Simulation summary

Formula; Space group; System; experiment; Functional; Volume [Å³/atom]
CeSnO4; P4/mmm; -1.5% biaxial strain in the (001) plane; -; rev-vdW-DF2; 13
Cd2HgMgS4; #25; -; -; r2SCAN; 25
O5TaV; #2; -; O5TaV (Pnma): volume = 16.19 Å³/atom (diffraction); r2SCAN; 11
ScTaN2O; Ima2; -; -; r2SCAN; 12
NbTiVW; #216; +1.5% biaxial strain in the (001) plane; -; PET-OMAD-S (machine-learned potential); 16
CuZn3; #194; -; -; PET-MAD-S 1.6 (machine-learned potential); 13
ordered Cd0.75Zn0.25O; #6; -; -; PBEsol; 15
CdSeTe3Zn3; #38; -; -; r2SCAN; 29
InMgYZn2; #119; -; -; HSE06; 21
AlBGa4N6; #146; +2% uniaxial strain along [0001]; -; MACE-MPA-0 (machine-learned potential); 10
TiSi3C4; P3m1; -; -; GFN1-xTB (tight binding); 11
AsB4InSb4; #160; -; -; PBEsol; 20
CdHgSe3TeZn2; #8; -; -; HSE06; 28
Ti3Sn2S5Se5; P3m1; at 8 GPa; -; HSE06+D3(BJ); 18
CNTa2Zr2; #156; -; -; WC; 15
GeTiZr; #139; -; -; PBEsol; 18
Ag4Au; #71; -; -; optB88-vdW; 18
AgCuHgSe4Sn; #82; -; -; HSE06; 27
Ru2PtPd; P4/mmm; -; -; SevenNet-0 (machine-learned potential); 15
N4ScY5; #12; -; -; r2SCAN+rVV10; 18
C4CaY; #65; -; -; optB88-vdW; 15
Al2BaPt; #166; -; -; PET-OMat-S (machine-learned potential); 25
CdHg2Se3; P3m1; -; -; PET-OMAD-S (machine-learned potential); 29
FHOZn; #160; started as R3m; FHOZn (Pnma): volume = 9.38 Å³/atom (diffraction); PBEsol; 10
ordered BeSe0.4Te0.6; #119; at 6 GPa; -; PET-OMat-S (machine-learned potential); 19
NiTeZn; #129; -; -; r2SCAN+rVV10; 17
Mo5As2P3; P-6m2; -; -; N12; 14
MoRh2Al; P4/mmm; -; -; PBEsol; 14
Al3CuNi2; #65; at 20 GPa; -; r2SCAN; 11
AgGdTe2; #113; -; -; r2SCANh; 31
Ag2Au2Sr; #139; -; -; PET-MAD-S 1.6 (machine-learned potential); 23
Ca2PdZn2; #71; -; -; PET-OMat-S (machine-learned potential); 23